DFT results

Cs₂SrCdCl₆ in Fm3̄m by DFT-HSE06 → ΔE_f -2.02 eV/atom
4H-SiC in P6₃mc, +3% biaxial strain in the (10-10) plane by DFT-PBEsol → mean atomic volume 10.9 A^3/atom [measured: unstrained SiC (R3m): volume = 10.34 Å³/atom (diffraction)]
Sc₂VZn in P4/mmm by DFT-PBEsol (remark: not the ground state; doubtful) → second-order elastic constant C13 79.91 GPa, second-order elastic constant C33 124.8 GPa, second-order elastic constant C44 69.43 GPa, ν (Hill average) 0.293, longitudinal wave speed c_L in a polycrystal 5.473 km s⁻¹, polycrystalline shear wave velocity 2.960 km s⁻¹
ZrAgZn in P-6m2 by HISS → DOS near E_F (about ±0.4 eV) 0.430 states/eV per atom
Fr2MoOCl5 in I4mm by DFT-r2SCAN → hole effective mass (harmonic mean over directions) 3.290 mₑ, highest spin moment of any atom 0.481 Bohr magnetons
Hg₄RhNi in I4/mmm by DFT-HSE06 → mean atomic volume 20.6 A^3/atom
Ta2SiGe3 in Cm by DFT-HSE06 (remark: doubtful: it includes the strain energy of another functional's geometry) → ΔE_f -0.27 eV/atom
Hg₂Zn₄S₃Se₃ in P3m1, -1% uniaxial strain along [0001] by vdW-DF3-opt2 → theoretical smallest valence-to-conduction band gap at the same k-point 0.352 eV
Nb₅In in P4/mmm, +3.6% biaxial strain in the (001) plane by DFT-HSE06 → DOS near E_F (about ±0.2 eV) 0.626 states/eV per atom, strain energy per atom 40.62 meV atom⁻¹, average in-plane stress (tensile positive) 9.127 GPa
CaPdAgGa in R3m, on the lattice of CaPdCuGa by TASK → DOS near E_F (about ±0.2 eV) 0.420 states/eV per atom, Fermi-surface average of v_F 7.994 10⁵ m/s
ZnHfN₂ in I4₁/amd by DFT-r2SCAN → D_calc 10.01 g/cc, average nearest-neighbour interatomic distance 2.179 Å, length of lattice vector a 4.342 Å, c lattice constant 9.576 Å, mean Zn-site bond distance (CN = 6) 2.315 Å
ordered GeS₀.₂₅Se₀.₂₅Te₀.₅ in R3̄m by PET-MAD-S 1.6 (machine-learned potential) → Voigt–Reuss–Hill shear modulus 36.70 GPa, Young's modulus (Voigt–Reuss–Hill average) 90.29 GPa, second-order elastic constant C11 102.6 GPa, second-order elastic constant C12 29.33 GPa, second-order elastic constant C13 38.55 GPa, second-order elastic constant C33 84.35 GPa
Ti₂ZrS₄Se₂ in P3m1, +0.5% biaxial strain in the (0001) plane by DFT (LDA) → mean atomic volume 19.5 A^3/atom
ZnAlBO₄ in I4̄, at 8 GPa by DFT-r2SCAN → mean atomic volume 9.6 A^3/atom
Al₄NP₃ in Amm2, at 8 GPa by TASK → theoretical bandgap 0.47 eV
AgPb2Br5 in C2/c, at 2 GPa by DFT-HSE06 → theoretical smallest valence-to-conduction band gap at the same k-point 3.006 eV
Cs2LiIrCl6 in Fm-3m by DFT (LDA) → conduction-band effective mass 0.75 mₑ
YWN₃ in Ama2 by DD-RSH-CAM → theoretical bandgap 2.84 eV
ScHf₂N₂ in Immm by DFT-HSE06 (remark: doubtful: it includes the strain energy of another functional's geometry) → ΔE_f -1.50 eV/atom
SnTiSi2O7 in C2, on the lattice of SnZrSi2O7 by MS-PBEl → theoretical bandgap 1.84 eV
AuBiTe2 in R-3m, on the lattice of InBiTe2 by AM05 → DOS near E_F (about ±0.2 eV) 0.477 states/eV per atom, Fermi-surface average of v_F 6.282 10⁵ m/s
SrBi2O4 in C2/m by r²SCAN+D3(BJ) → length of lattice vector a 19.27 Å, lattice constant b 4.328 Å, c lattice constant 6.037 Å, D_calc 7.531 g/cc, average nearest-neighbour interatomic distance 2.126 Å, ∠(a, c) of the conventional cell 93.90 ° [measured: a = 19.301, b = 4.356, c = 6.105 Å (X-ray powder diffraction, on the paper's own axes), density = 7.392 g/cm³ (from XRD lattice parameters)]
In₂GaN₃ in I4̄m2 by HSEsol → theoretical bandgap 0.97 eV
IrCuAl₂ in Cmme by DFT-HSE06 (remark: doubtful: it includes the strain energy of another functional's geometry) → ΔE_f -0.80 eV/atom
MgLi₂SnTe₄ in I4̄ by SevenNet-l3i5 (machine-learned potential) → second-order elastic constant C44 13.05 GPa, ν (Hill average) 0.339, longitudinal wave speed c_L in a polycrystal 3.056 km s⁻¹, polycrystalline shear wave velocity 1.508 km s⁻¹, Θ_D (elastic) 156.1 K
Zn₂OS in Pmmn by DFT (LDA) → ⟨ε_∞⟩ 7.788, static refractive index n(0) averaged over directions 2.791
GaO in Immm, at 2 GPa by Hartree-Fock (remark: doubtful: the k-points may have missed a band edge, or a crossing of bands) → theoretical bandgap 10.23 eV
Hf₃LiAl₂ in P4/mmm by PET-MAD-S 1.6 (machine-learned potential) → ΔE_f -0.13 eV/atom
GdGa₃O₆ in R3, +2.4% uniaxial strain along [0001] by PET-OMat-S (machine-learned potential) → strain energy per atom 3.423 meV atom⁻¹, uniaxial stress (tension positive) 4.020 GPa
C49 ZrSi₂, -2% biaxial strain in the (001) plane by DFT-PBEsol → theoretical bandgap 0.00 eV [measured: unstrained ZrSi2 (Cmcm): band gap = 0 eV (metallic, no gap)]
KNaS in P4/nmm by revPBE0 → mean atomic volume 29.2 A^3/atom
MgRh₂Ga in Fm3̄m by DFT-PBEsol → bulk resistivity at room temperature 3.5 μΩ-cm